First-principles data

formula; space group; theory; volume per atom [Å^3/atom]; lab value
CaCN2 (calcium carbodiimide); R-3m, #166; DFT-PBE; 15; volume 14.54 Å³/atom (diffraction)